TiPdAu2 (Pmmn), (021) surface by DFT-r2SCAN → surface energy σ 1.38 J m⁻²
monoclinic HfMoO4 (hafnium molybdenum oxide) (#14) by r2SCAN+rVV10 → volume per atom 11.7 Å³/atom
hexagonal Ba3SbBO3 (#194) by DFT-r2SCAN → volumetric mass density 4.95 g cm⁻³, energy relative to competing phases -49 meV per atom, cohesive energy per atom 5.44 eV atom⁻¹
tetragonal BaCuSF (barium copper sulfur fluoride) (#129) by DFT-HSE06 → calculated smallest direct gap 2.75 eV, calculated band gap including spin-orbit coupling 2.75 eV; vs observed: band gap 3.2 eV (optical measurement)
orthorhombic AgMg2AlS4 (silver magnesium aluminum sulfide) (#31) by r2SCAN+rVV10 → calculated E_gap 3.15 eV
monoclinic Na2Ni3O5 (sodium nickel oxide) (#12) by r2SCAN+U+rVV10 → shear modulus of elasticity 80 GPa, Young's modulus E 200 GPa
BaPb3O4 (P-3m1), (0001) surface by DFT-r2SCAN (remark: on (0001), nearest to Ba and O, at a higher saddle than the lowest, with the bond at 1.07 Å) → TS energy for H2 bond scission calculated with the r2SCAN meta-GGA 0.93 eV
orthorhombic TaNbO5 (tantalum niobium oxide) (#62), Cl at an interstitial site by r2SCAN, against HSE06's band edges → donor transition level below the conduction band minimum 2.38 eV, ionisation energy of the defect's deepest level with respect to the closer band edge 1.56 eV, acceptor level position above E_v 1.56 eV
fcc ruthenium(331) surface by DFT-r2SCAN → surface energy σ 2.95 J m⁻²
Sm2Pd4Ga3 (C2/m) by DFT-r2SCAN → ΔH_f -0.74 eV atom⁻¹
monoclinic AgCuGa2Te2Se2 (#5) by HSE06 with spin-orbit coupling where it matters, at 300 K → hole density-of-states effective mass (HSE06) 0.42 mₑ
double perovskite Ca2FeMoO6 by r2SCAN+U → B_0 149 GPa